DFT results

Calculations on Be2TaVC2 in P-6m2 (+0.75% biaxial strain in the (10-10) plane) with r2SCAN yield a density of states within about 0.2 eV of the Fermi level of 0.454 states/eV per atom.
With GFN1-xTB (tight binding), we obtain for Pb8S2Se3Te3 in Pmm2, #25 (+1% uniaxial strain along [001]) an energy relative to the unstrained cell of 0.477 meV/atom and a uniaxial stress, positive in tension of 0.526 GPa.
With MACE-MPA-0+D3(BJ) (machine-learned potential), we obtain for calcium bismuth tin oxide (CaBi2SnO6) in R-3, #148 (-0.75% biaxial strain in the (0001) plane) a volume of 15.0 Å³/atom.
Calculations on silver zinc tin telluride (Ag2ZnSnTe4) in Ama2, #40 with PBEsol yield a density of 6.028 g/cm³, a mean distance to the nearest neighbour of 2.666 Å, a lattice constant a of 8.941 Å, a lattice constant b of 8.923 Å and a lattice constant c of 12.57 Å.
Calculations on rock-salt ZrN with rVV10 yield a density of states within about 0.2 eV of the Fermi level of 0.350 states/eV per atom and a mean Fermi velocity of 9.796 10⁵ m/s.
Calculations on lead tin telluride (PbSn4Te5) in I4/mmm, #139 (+2% uniaxial strain along [100]) with PBEsol yield a volume of 31.8 Å³/atom.
With LDA, we obtain for CdZnSSe in P3m1, #156 (+1.2% uniaxial strain along [0001]) a lowest optical phonon at the zone centre (negative if imaginary) of 45.60 cm⁻¹.
Experiment gives unstrained MnTe (P63/mmc) a volume of 25.20 Å³/atom (diffraction). Calculations on α-MnTe in P63/mmc, #194 (+2.4% biaxial strain in the (0001) plane) with PBE yield a volume of 24.1 Å³/atom.
Calculations on Sc2NBr3 in Ibam, #72 (at 3 GPa) with r2SCAN yield an electron effective mass of 1.60 m_e.
With PBE, we obtain for alpha-NaFeO2-type KBiS2 (on the lattice of TlBiS2) a lowest optical phonon at the zone centre (negative if imaginary) of 62.35 cm⁻¹.
With MACE-MPA-0 (machine-learned potential), we obtain for InGaNSb in R3m, #160 an elastic constant C44 of 23.08 GPa.
When In0.5Ga0.5N (alloy, wurtzite, P63mc) is measured, the band gap is 1.75 eV (film, 295 K, optical absorption). Calculations on InGaN2 in R-3m (at 16 GPa) with HSE06@PBE yield a computed smallest direct gap of 2.157 eV.